Formula  Space group  System  Functional  Remark  Result  experiment
C54 titanium disilicide  -  external pressure of 12 GPa  DFT (PBEsol)  -  atomic volume 12.9 A^3/atom  TiSi2 (Fddd) at ambient pressure: volume = 14.14 Å³/atom (diffraction)
trigonal Cu6Ti2CrF18  P-3m1, no. 164  -  PBE+U  -  cell length a 9.304 Å; lattice constant c 4.756 Å  -
tetragonal K2CaSiO4  I-42m, no. 121  -  DFT (r2SCAN)  -  electron effective mass m* 0.51 m₀  -
Mo3MnC3  Cmcm  -  DFT (PBE)  -  atomic volume 10.5 A^3/atom  -
cubic ordered Mg0.5Zn0.5Al2Te4  F-43m, no. 216  -  DFT (PBEsol)  -  atomic volume 27.8 A^3/atom  -
monoclinic AlGaNP  Pm, no. 6  under +1.5% shear between [001] and [100]  PET-OMat-S (machine-learned potential)  without LO-TO splitting  highest optical phonon frequency at Γ 670 1/cm  -
cubic KLaTi2O6  Fm-3m, no. 225  -  hybrid DFT (HSE06)  doubtful: it includes the strain energy of another functional's geometry  ΔE relative to the Amm2 configuration 59.05 meV atom⁻¹  -
BaSrTi2O6  Amm2  -  DFT (r2SCAN)  -  electron effective mass m* 0.68 m₀  -
PdCoGeSi  Pmn21  -  PET-OMat-S (machine-learned potential)  -  atomic volume 14.1 A^3/atom  -
cobaltous chloride  -  two-dimensional structure, under an in-plane biaxial strain of +2.4%  hybrid DFT (HSE06)  -  E_vac − E_VBM 8.30 eV  -
orthorhombic Ni7ZnO8  Amm2, no. 38  -  PBE+U  -  formation energy from the elements -1.16 eV/atom  -
orthorhombic WMoIrCoCu4  Amm2, no. 38  +0.5% (001) biaxial strain  DFT (r2SCAN)  -  computed electronic band gap 0.00 eV  -
tetragonal HfWO5  I4mm, no. 107  -  vdW-DF-cx  -  formation energy from the elements -2.70 eV/atom  -
Sn2Ge2Se3Te  Pm  +0.8% uniaxial strain along [010]  HSE06@PBE  -  computed min. direct gap 0.911 eV  -
tetragonal Ta2W2CN3  P4/mmm, no. 123  external pressure of 8 GPa  DFT (PBE)  -  density of states within about 0.2 eV of the Fermi energy 0.531 states/eV per atom  -
cubic perovskite caesium cadmium fluoride  Pm-3m, no. 221  uniaxial strain ∥ [110]: +2%, transverse dimensions constant  DFT (PBEsol)  without LO-TO splitting  highest optical phonon frequency at Γ 377 1/cm  -